DFT results

HSE run on ReIr5 (Cmmm, no. 65) finished: computed band gap = 0.00 eV
r2SCAN+SOC run on Al3P2Sb (Cm, no. 8), using the Ga3P2Sb cell parameters finished: computed band gap = 0.79 eV
GGA-PBEsol run on EuMnCoP2 (I-4m2) finished: computed band gap = 0.00 eV
AM05 run on LiSrP (P6_3/mmc, no. 194) finished: computed band gap = 1.29 eV
HSE run on Sc3S4 (I4/mmm, no. 139), +0.8% isotropic strain within the (100) plane finished: computed band gap = 0.00 eV
HSE run on ordered In0.5Al0.5P0.75As0.25 (P-4m2, no. 115), +3% [110] uniaxial strain finished: computed band gap = 1.80 eV
r2SCAN-L run on ordered Ga1.5Al0.5NP (Cmm2, no. 35) finished: computed band gap = 0.00 eV
LDA run on Ta2Zr3VN6 (P-6m2, no. 187) finished: computed band gap = 0.00 eV
HSE run on BiSeO (I4/mmm, no. 139), under an applied pressure of 4 GPa finished: computed band gap = 1.04 eV
GGA-PBEsol run on polar orthorhombic HfO2 (Pca2_1, no. 29), +1% [100] uniaxial strain, lateral dimensions fixed finished: computed band gap = 4.33 eV; vs experimental value: unstrained HfO2 (monoclinic, P21/c): band gap 5.7 eV
HSE run on SrCaNH (R3m) finished: computed band gap = 2.88 eV
PBEsol+DMFT run on CaFe2Al3 (P4/mmm, no. 123), using the CaRu2Al3 cell parameters finished: computed band gap = 0.00 eV
HSE run on LiNiO2 (P2_1/c, no. 14) finished: computed band gap = 2.14 eV; vs experimental value: LiNiO2 (R-3m): band gap 0.4 eV (powder)
HSE run on Ag2SnPbBr6 (Cm), -1% biaxial strain in the (001) plane finished: computed band gap = 3.49 eV
GW (G0W0@HSE06) run on CdZn2Te3 (P3m1, no. 156), under an applied pressure of 1.5 GPa finished: computed band gap = 2.26 eV
r²SCAN run on Zn2RuGa3 (R-3m, no. 166) finished: computed band gap = 0.00 eV